Al3 Cu10 Ni1 in #156, at p = 4 GPa; EAM (force field); volume 12.1 Å^3/atom
defect chalcopyrite mercury indium selenide; DFT-PBEsol; volume 28.3 Å^3/atom [experimental value: volume = 28.00 Å³/atom (diffraction)]
K4Li2AlGaP4 in I222, at 2 GPa; DFT-r2SCAN; volume 21.8 Å^3/atom
Ag3 As2 Na3 in #166; PET-OMAD-S (machine-learned potential); volume 22.6 Å^3/atom
marcasite rhodium dinitride, +0.8% [010] uniaxial strain; DFT-PBEsol; volume 9.1 Å^3/atom
calcium iridate in #182; DFT-HSE06; volume 13.5 Å^3/atom [experimental value: CaIrO3 (Cmcm): volume = 11.34 Å³/atom (diffraction)]
C6 N6 Se3 in #11; MACE-MPA-0+D3(BJ) (machine-learned potential); volume 15.3 Å^3/atom [experimental value: C6 N6 Se3 (Pbca): volume = 20.38 Å³/atom (diffraction)]
B1 Br1 Cl1 I1 in #11, -0.5% (010) biaxial strain; HSE06+D3; volume 36.4 Å^3/atom
Al5 Pd3 Ru3 Sn1 in #35; DFT-PBEsol; volume 14.1 Å^3/atom
F6 K2 La1 Na1 in #87, +1.5% (001) biaxial strain; DFT-PBEsol; volume 18.1 Å^3/atom
B6 Ba2 Ca1 O12 in #148; mBEEF; volume 12.9 Å^3/atom [experimental value: volume = 12.48 Å³/atom (diffraction)]
Be3 Cd4 S6 Se1 in #160; PET-MAD-S 1.6 (machine-learned potential); volume 20.8 Å^3/atom
chalcopyrite ZGP in #122, -1% (110) biaxial strain; vdW-DF2; volume 22.2 Å^3/atom [experimental value: unstrained ZnGeP2 (I-42d): volume = 20.05 Å³/atom (diffraction)]
ordered CsTe₀.₇₅Se₀.₂₅ in #6; revTPSS; volume 44.2 Å^3/atom
KNbN2 in Fd-3m; DFT-r2SCAN; volume 21.6 Å^3/atom
CdGePSb in P1, P1 order with 58% unlike pairs; DFT-r2SCAN; volume 26.8 Å^3/atom